Computed values

crystal & symmetry & case & lab value & method & result \\
\hline
SrAuSn$_3$ & #107 & - & - & r2SCAN & lattice constant a 4.982 Å; c-axis length 11.20 Å; ρ 7.655 g/cm³; mean NN distance 2.923 Å \\
PdCu$_2$ & #12 & +1.2% uniaxial strain along [100] & - & r2SCAN & lattice constant a 8.122 Å; lattice constant b 3.760 Å; c-axis length 5.203 Å; ρ 10.16 g/cm³; mean NN distance 2.568 Å; minimum distance from Cu to its nearest neighbors 2.558 Å \\
SrVF$_6$ & #166 & +1% biaxial strain in the (11-20) plane & - & HSE06 & lattice constant a 7.223 Å; c-axis length 6.992 Å; ρ 4.043 g/cm³; mean NN distance 1.930 Å; minimum distance from F to its nearest neighbors 1.803 Å; maximum first-shell F–neighbour separation r$_{max}$ 1.850 Å \\
V$_3$Cr$_2$W$_7$ & #71 & +3.6% biaxial strain in the (100) plane & - & r2SCAN & lattice constant a 4.191 Å; lattice constant b 6.359 Å; c-axis length 13.47 Å; ρ 14.29 g/cm³; mean NN distance 2.621 Å; minimum distance from Cr to its nearest neighbors 2.617 Å \\
YSc$_2$InN$_4$ & #119 & -0.8% biaxial strain in the (001) plane & - & r2SCAN & lattice constant a 4.625 Å; c-axis length 9.346 Å; ρ 5.810 g/cm³; mean NN distance 2.261 Å; minimum distance from Y to its nearest neighbors 2.315 Å; maximum first-shell Y–neighbour separation r$_{max}$ 2.416 Å \\
LiMgPtSn & F-43m & - & a = 6.397 Å (diffraction) & PBEsol & lattice constant a 6.415 Å; ρ 8.683 g/cm³; mean NN distance 2.778 Å \\
ottemannite (Sn$_2$S$_3$) & - & - & a = 8.864, b = 3.747, c = 14.02 Å (diffraction, on the paper's own axes), density = 4.806 g/cm³ (ottemannite, calculated from X-ray cell) & HSE06 & lattice constant a 9.270 Å; lattice constant b 3.741 Å; c-axis length 14.61 Å; ρ 4.375 g/cm³; mean NN distance 2.552 Å; minimum distance from S to its nearest neighbors 2.512 Å \\
CdSnZn$_2$Te$_4$ & #82 & +0.75% uniaxial strain along [001] & - & HSE06 & lattice constant a 6.565 Å; c-axis length 12.79 Å; ρ 5.253 g/cm³; mean NN distance 2.751 Å; minimum distance from Sn to its nearest neighbors 3.082 Å; maximum first-shell Sn–neighbour separation r$_{max}$ 3.082 Å \\